Calculated properties

Au3Cu (Pm-3m) (+2% biaxial strain in the (111) plane, other dimensions held) was studied in DFT-PBEsol, where its average in-plane normal stress (+ tensile, − compressive) equals 6.306 GPa.
ZnSr$_{2}$PSb (Cmc2$_{1}$) (4 GPa) was studied in DFT-PBEsol, where its volume per atom equals 26 Å^3/atom.
Within WC, RuSr$_{3}$O$_{6}$ (C2/m) ([100] axis strained by -1.5%, remaining dimensions unchanged) is found to have a near-Fermi-level density of states (DOS, window half-width ≈ 0.2 eV) of 0.479 states/eV per atom, a spin polarisation near the Fermi level of 92.85 % and a largest atomic spin magnetic moment of 1.214 Bohr magnetons.
Within DFT-HSE06, lead magnesium tungstate (Pb$_{2}$MgWO$_{6}$) (P2$_{1}$/c) is found to have a median optical transition energy E$_{med}$ of 6.829 eV.
TeCl (P-1) was studied in rev-vdW-DF2 (remark: doubtful: it relaxed to a cell whose proportions differ from the given one's by over 8%), where its volume per atom equals 30 Å^3/atom.
Within DFT-PBEsol, Ta4CoW5 (P4/mmm) is found to have a volume per atom of 16 Å^3/atom.
SrPb5Te6 (C2/m) (+3% biaxial strain in the (001) plane, other dimensions held) was studied in DFT-HSE06, where its calculated minimum direct band gap equals 1.638 eV, its directionally averaged hole effective mass (harmonic mean) equals 0.210 m0, its ΔE vs. the undeformed cell equals 16.42 meV atom⁻¹ and its average in-plane normal stress (+ tensile, − compressive) equals 2.357 GPa.
Within rev-vdW-DF2, In$_{3}$As$_{2}$Sb (Immm) is found to have a near-Fermi-level density of states (DOS, window half-width ≈ 0.2 eV) of 0.557 states/eV per atom.
cadmium metasilicate (CdSiO$_{3}$) (Pmma) was studied in SOGGA (remark: doubtful), where its directionally averaged hole effective mass (harmonic mean) equals 2.736 m0.
Within HSE06+D3(BJ), Ti$_{2}$ZrHfS$_{4}$Se$_{4}$ (C2/m) (3 GPa) is found to have a volume per atom of 20 Å^3/atom.
Within PET-OMat-S (machine-learned potential), Ni2Pt (P-3m1) (on the lattice of Ir2Pt) is found to have a K$_{0}$ of 82 GPa.
Within DFT-r2SCAN, In3AlN3P (P3m1) is found to have a near-Fermi-level density of states (DOS, window half-width ≈ 0.2 eV) of 0.076 states/eV per atom.
Ba$_{9}$Te$_{2}$SeC$_{9}$ (P-62m) was studied in SevenNet-l3i5 (machine-learned potential) (remark: without LO-TO splitting), where its highest Γ-point phonon frequency equals 1722 1/cm.
Within DFT-HSE06, delafossite AgInO2 (R-3m) (-1% biaxial strain in the (11-20) plane) is found to have a volume per atom of 15 Å^3/atom. As measured, unstrained AgInO2 (R-3m) has a volume of 14.63 Å³/atom (diffraction).
Within DFT-PBEsol, Ga$_{2}$Y$_{2}$Sc$_{3}$N$_{7}$ (R3m) is found to have a directionally averaged hole effective mass (harmonic mean) of 0.559 m0.
Mo$_{5}$V$_{2}$ (C2/m) was studied in DFT-PBEsol, where its calculated VBM–CBM gap equals 0.0 eV.
Within PBEsol+DMFT, CrTi$_{3}$Te$_{6}$ (R-3) is found to have a highest long-lived on-site d-electron moment in the paramagnetic (PM) phase of 4.081 Bohr magnetons and a maximum equal-time d-shell moment of 4.204 Bohr magnetons.
cesium silver indium chloride double perovskite was studied in GW (G0W0 from HSE06), where its calculated VBM–CBM gap equals 3.1 eV.
Within DFT-PBEsol, Al$_{6}$GaInFe$_{8}$ (Fmmm) (spin polarization neglected) is found to have a volume per atom of 12 Å^3/atom.
Al$_{5}$AgTi$_{4}$ (P4/mmm) was studied in TPSS (remark: doubtful: it includes the strain energy of another functional's geometry), where its heat of formation equals -0.4 eV per atom.
Zr$_{3}$S$_{4}$Te$_{2}$ (P3m1) was studied in HSE06+D3(BJ), where its near-Fermi-level density of states (DOS, window half-width ≈ 0.2 eV) equals 0.096 states/eV per atom.
Within PET-MAD-S 1.6 (machine-learned potential), LiNbO3-type magnesium titanate (biaxial ε$_{∥}$ = -1%, (0001) plane) is found to have a ΔE vs. the undeformed cell of 2.377 meV atom⁻¹ and an average in-plane normal stress (+ tensile, − compressive) of -3.834 GPa.
Within PET-OMat-S (machine-learned potential), Pd$_{3}$NiCo$_{4}$ (R-3m) is found to have a K$_{0}$ of 173 GPa.
Within HSEsol, Ag2CoSnS4 (I-4) (-0.5% biaxial strain in the (001) plane) is found to have a total magnetic moment per atom of 0.0 μB per atom.
Ni$_{3}$CoMo$_{4}$Si$_{4}$ (Pm) (cell parameters taken from Ti$_{4}$CoNi$_{3}$Si$_{4}$) was studied in DFT-r2SCAN, where its nearest-neighbor distance averaged over all atoms equals 2.373 Å and its average Mo-site bond length (11 nearest neighbors) equals 2.720 Å.
Within GAM, NiCo$_{2}$RuGe$_{2}$ (P3m1) (cell parameters taken from RuCo$_{2}$NiSi$_{2}$) is found to have a near-Fermi-level density of states (DOS, window half-width ≈ 0.2 eV) of 0.829 states/eV per atom, a spin polarisation near the Fermi level of -42.24 % and a largest atomic spin magnetic moment of 0.527 Bohr magnetons.
Within r²SCAN+rVV10, CdK$_{2}$SiTe$_{4}$ (Fmm2) (biaxial ε$_{∥}$ = +1.5%, (010) plane) is found to have an electron effective mass m* of 0.58 m0.
Within r²SCAN+rVV10, C$_{2}$H$_{5}$N$_{3}$O$_{3}$ (Cc) (2 GPa) is found to have a volume per atom of 7 Å^3/atom. Experimentally, C2H5N3O3 (Cc) at ambient pressure has a volume of 8.42 Å³/atom (77 K, diffraction).
CuPt-ordered In2AsSb (R3m) was studied in r²SCAN+D3(BJ), where its volume per atom equals 31 Å^3/atom.
Co$_{3}$Mn (P4/mmm) was studied in DFT-r2SCAN, where its volume per atom equals 12 Å^3/atom.
Bi$_{5}$InBa$_{2}$ (I4mm) (uniaxially strained by -3.6% along [110]) was studied in optPBE-vdW, where its calculated VBM–CBM gap equals 0.0 eV.
Within rSCAN, MnP-type palladium monosilicide is found to have a near-Fermi-level density of states (DOS, window half-width ≈ 0.2 eV) of 0.233 states/eV per atom.